First-principles data

SiO2 [C2], C-on-Si substitution (site 1 of 4), 12.5% C by HSE06 hybrid DFT => theoretical widest gap near the Fermi level 7.756 eV, theoretical gap between filled and empty levels 7.756 eV [experimental value: undoped SiO2 (phase not stated): band gap 8.8 eV (approximate value)]
zircon LuVO4, Er-on-vanadium substitution, 1 in 6 by DFT (PBEsol) => theoretical widest gap near the Fermi level 1.725 eV, theoretical gap between filled and empty levels 0.199 eV [experimental value: undoped LuVO4 (I41/amd): band gap 3.79 eV (normal-incidence reflectance maximum)]
NbCoSi [F-43m] by AM05 => theoretical widest gap near the Fermi level 0.846 eV, theoretical gap between filled and empty levels 0.846 eV
TaIrGe [F-43m] by DD-PBE0 => theoretical widest gap near the Fermi level 1.246 eV, theoretical gap between filled and empty levels 1.246 eV [experimental value: band gap 1.64 eV (cubic half-Heusler (LiAlSi-type), ceramic, 300 K, UV-vis diffuse reflectance)]
CdSnP2 chalcopyrite, Er-on-Sn substitution, 1 in 8 by HSE06 hybrid DFT (remark: doubtful) => theoretical widest gap near the Fermi level 1.384 eV, net spin moment of the cell 2.75 μB, largest spin moment on one atom 2.969 μB [experimental value: undoped CdSnP2 (chalcopyrite, I-42d): band gap 1.17 eV (direct, lowest interband transition A)]
In3AlAs4 [Pm], Cd substituting for Al (site 1 of 2), 1 in 4 by HSE06 hybrid DFT (remark: doubtful) => theoretical widest gap near the Fermi level 0.621 eV, net spin moment of the cell 0.250 μB, largest spin moment on one atom 0.050 μB
BeCd4S5 [I-4], Se-on-S substitution (next to 4 Cd), 1 in 15 by DSH => theoretical widest gap near the Fermi level 2.909 eV, theoretical gap between filled and empty levels 2.909 eV
AgGaSeTe [I2_12_12_1], Cu-on-Ag substitution, 12.5% Cu by DD-PBE0 => theoretical widest gap near the Fermi level 0.987 eV, theoretical gap between filled and empty levels 0.987 eV
FrNa2Cu3P2 [R-3m], Ba substituting for Fr, 1 in 4 by HSE06 hybrid DFT => theoretical widest gap near the Fermi level 0.923 eV, theoretical gap between filled and empty levels 0.000 eV
ordered In0.5Al0.5N [Pmn2_1] by DSH => theoretical widest gap near the Fermi level 2.640 eV, theoretical gap between filled and empty levels 2.640 eV [experimental value: In0.5Al0.5N (alloy, wurtzite, P63mc): optical gap 2.56 eV (film, sputtered on sapphire, degenerate n-type 10^20-10^21 cm-3, Burstein-Moss shifted)]
Ge2N2O [Cmc21], P substituting for N, 6.25% P by HSE06 hybrid DFT => theoretical widest gap near the Fermi level 4.066 eV, theoretical gap between filled and empty levels 4.066 eV
BiInTe3 [P-1] by r2SCAN+rVV10 => theoretical widest gap near the Fermi level 0.472 eV, theoretical gap between filled and empty levels 0.472 eV
Mg2V2O7 [C2/m] by DD-RSH-CAM => theoretical widest gap near the Fermi level 5.843 eV, theoretical gap between filled and empty levels 5.843 eV
CaAl2S4 [I422], Ba substituting for Ca, 1 in 4 by GW (G0W0@r2SCAN) => theoretical widest gap near the Fermi level 5.370 eV, theoretical gap between filled and empty levels 5.370 eV [experimental value: undoped CaAl2S4 (Fddd): band gap 4.83 eV (single crystal, 13 K, optical absorption)]
ZnN6 [C2] by DSH => theoretical widest gap near the Fermi level 7.386 eV, theoretical gap between filled and empty levels 7.386 eV
Mg2CdZn5O8 [R3m], neutral Cu interstitial, 48-atom cell by HSE06 hybrid DFT => theoretical widest gap near the Fermi level 0.922 eV, theoretical gap between filled and empty levels 0.000 eV
CsGeBiBr6 [P312] by DFT-LDA => theoretical widest gap near the Fermi level 2.645 eV, theoretical gap between filled and empty levels 2.645 eV
Rb2KNbO4 [I-42m], neutral interstitial H, 32-atom cell by HSE06 hybrid DFT => theoretical widest gap near the Fermi level 4.177 eV, theoretical gap between filled and empty levels 0.000 eV
In4Ga3Sb7 [R3], neutral Ga monovacancy, 28-atom cell by HSE06 hybrid DFT => theoretical widest gap near the Fermi level 0.343 eV, theoretical gap between filled and empty levels 0.000 eV
Pb3O4 [Pbam], P-on-O substitution (3-fold site), 1 in 16 by DFT (PBEsol) => theoretical widest gap near the Fermi level 0.276 eV, theoretical gap between filled and empty levels 0.000 eV [experimental value: undoped Pb3O4 (red lead, P42/mbc): band gap 2.14 eV]
ordered Mg0.25Cd0.75Te [Amm2] by HSE06 hybrid DFT => theoretical widest gap near the Fermi level 1.856 eV, theoretical gap between filled and empty levels 1.856 eV
In3PAs2 [Cm] by B1WC => theoretical widest gap near the Fermi level 0.802 eV, theoretical gap between filled and empty levels 0.802 eV [experimental value: In3PAs2 (alloy, F-43m): band gap 0.7 eV (0 K, transmission edge and photoluminescence)]
AuAgF6 [P312], Cl substituting for F, 1 in 18 by HLE17 => theoretical widest gap near the Fermi level 1.187 eV, theoretical gap between filled and empty levels 1.187 eV
As2Se5 [Fdd2], Sb substituting for Se (next to 1 As and 1 Se), 1 in 20 by M08-SO (remark: doubtful) => theoretical widest gap near the Fermi level 3.006 eV, net spin moment of the cell 1 μB, largest spin moment on one atom 0.549 μB
geikielite (MgTiO3) [R-3], Pd substituting for Ti, 1 in 8 by rev-vdW-DF2 => theoretical widest gap near the Fermi level 2.365 eV, theoretical gap between filled and empty levels 2.365 eV [experimental value: undoped MgTiO3 (geikielite, R-3): band gap 3.7 eV]
AlB4N5 [I-4], neutral interstitial O, 30-atom cell by HSE06 hybrid DFT => theoretical widest gap near the Fermi level 5.362 eV, theoretical gap between filled and empty levels 5.362 eV
YBiO2I2, sheet by HISS => theoretical widest gap near the Fermi level 2.987 eV, theoretical gap between filled and empty levels 2.987 eV
HgAt2 [P4_2/nmc], Li-on-Hg substitution, 1 in 8 by r2SCAN+D3(BJ) => theoretical widest gap near the Fermi level 0.833 eV, theoretical gap between filled and empty levels 0.000 eV
Ag5Hg4P8Cl5 [C2/m], neutral Ag monovacancy (3-fold site), 44-atom cell by HSE06 hybrid DFT (remark: doubtful: the moment doesn't fit the electron count, so bands are partly filled on this k-mesh) => theoretical widest gap near the Fermi level 1.962 eV, theoretical gap between filled and empty levels 0.000 eV, net spin moment of the cell 0.500 μB, largest spin moment on one atom 0.040 μB
Sc2MnTiO6 [R3], Bi-on-Ti substitution, 1 in 4 by HSEsol => theoretical widest gap near the Fermi level 1.946 eV, theoretical gap between filled and empty levels 1.427 eV, net spin moment of the cell 19 μB, largest spin moment on one atom 4.273 μB
YPS [Pnma] by HISS => theoretical widest gap near the Fermi level 1.148 eV, theoretical gap between filled and empty levels 1.148 eV
marcasite FeS2 [Pnnm] by HSE06 hybrid DFT => theoretical widest gap near the Fermi level 2.298 eV, theoretical gap between filled and empty levels 2.298 eV